Simulation summary

- PtBi₂ [No. 139], biaxially strained by +2% in the (001) plane: PBE+D3(BJ) lattice parameter a 3.462 Å, unit-cell parameter c 12.32 Å, D_calc 13.79 g/cm^3, ⟨d_NN⟩ 2.981 Å, shortest Bi–neighbor distance in the first coordination shell 2.981 Å, largest Bi–ligand distance in the first coordination shell 2.981 Å [experiment: unstrained PtBi2 (pyrite, Pa-3): density 13.526 g/cm³ (298 K)]
- Se [Pmc21], at 1.5 GPa: DFT-LDA average volume per atom 22 Å³/atom [experiment: Se (P21/c) at ambient pressure: volume 29.81 Å³/atom (299 K, diffraction)]
- SrBaTi₂O₆ [No. 25], lattice fixed to that of SrBaZr₂O₆: DFT (PBEsol) ⟨d_NN⟩ 2.092 Å, average of the 6 shortest interatomic distances from the Ti site 2.089 Å
- WCoAs [No. 129]: r2SCAN meta-GGA density of states within about 0.2 eV of the Fermi energy 0.516 states/eV per atom, spin polarization near the Fermi level 1.53 %, largest local spin magnetic moment μ_spin 0.590 Bohr magnetons
- Ge3SiO8 [C2/m], -0.8% uniaxial strain along [100]: DFT (PBEsol) lattice parameter a 8.639 Å, b lattice parameter 5.673 Å, unit-cell parameter c 4.387 Å, D_calc 5.776 g/cm^3, ⟨d_NN⟩ 1.824 Å, shortest Si–neighbor distance in the first coordination shell 1.784 Å
- CaCu2O2 [I41/amd], on the lattice of SrCu2O2: DFT-LDA calculated smallest valence-to-conduction band gap at the same k-point 1.447 eV
- InGaS2, sheet, on the lattice of InGaSe2: DFT (PBE) calculated smallest valence-to-conduction band gap at the same k-point 1.175 eV
- LuOI [No. 129], biaxially strained by +1% in the (001) plane: PBE+D3(BJ) E_strained − E_unstrained 2.061 meV per atom, ⟨σ_∥⟩ (tension positive) 1.558 GPa
- AlRu [No. 221], lattice fixed to that of HfRu: DFT (PBEsol) calculated VBM–CBM gap 0.0 eV
- HfZr₃O₈ [No. 121]: PBE0 calculated VBM–CBM gap 6.6 eV
- HfTiS₄ [No. 115]: MACE-MPA-0 (machine-learned potential) single-crystal elastic constant C11 119.1 GPa, single-crystal elastic constant C12 118.5 GPa, single-crystal elastic constant C13 56.91 GPa, single-crystal elastic constant C33 112.2 GPa, single-crystal elastic constant C44 -181.1 GPa
- Ba₃HfTi₂O₉ [No. 99]: r²SCANh calculated VBM–CBM gap 3.0 eV